| formula | space group | case | method | remark | result | experiment |
|---|---|---|---|---|---|---|
| CaSc2Si2O8 | P-3c1 | -2.4% biaxial strain in the (0001) plane | PBE | - | computed lowest direct bandgap 4.808 eV | - |
| VSnS4 | - | 2D sheet, +2% uniaxial strain in its plane, at right angles to a shortest lattice vector, other dimensions held | PBEsol | - | mean NN distance 2.402 Å; thickness between the outermost atoms 2.833 Å; min. S–1NN distance 2.364 Å; longest S–X distance (X = first-shell neighbor) 2.610 Å | - |
| HfTiW4 | F-43m | - | optB88-vdW | - | computed band gap 0.00 eV | - |
| Sc3YB2N6 | Cm | - | PBEsol | - | average nearest-neighbor distance at the 4-coordinate B site 2.078 Å | - |
| ordered GeS0.25Se0.25Te0.5 | Pm | -2.4% biaxial strain in the (001) plane | r2SCAN+rVV10 | - | longest Te–X distance (X = first-shell neighbor) 2.753 Å | - |
| Ti2Sn3O10 | P4_2/mnm | - | PBE | - | computed band gap 1.71 eV | - |
| SiO2 | P6222 | +0.8% biaxial strain in the (11-20) plane | HSE06@PBE | - | computed lowest direct bandgap 7.510 eV | unstrained SiO2 (P42/mnm): optical gap = 8.75 eV (single crystal, 290 K, optical absorption threshold) |
| monoclinic RbTaO3 | - | +1.2% uniaxial strain along [010] | PET-OMAD-S (machine-learned potential) | - | E_strain 0.919 meV/atom; axial stress under uniaxial loading (tensile positive) 1.511 GPa | - |
| CoIrAl2 | Pmma | - | r2SCAN | - | N(E) within ~0.2 eV of EF 0.308 states/eV per atom | - |
| Pb2HfNbO6 | P4/mmm | at 9 GPa | PET-MAD-S 1.6 (machine-learned potential) | - | volume per atom 13.1 Å³/atom | - |
| CoMn | Pmmn | - | optB88-vdW | doubtful | average electron speed at the Fermi level 2.421 10⁵ m/s | - |
| GaSb | P4/mmm | - | r2SCAN | - | N(E) within ~0.2 eV of EF 0.431 states/eV per atom; average electron speed at the Fermi level 11.54 10⁵ m/s | - |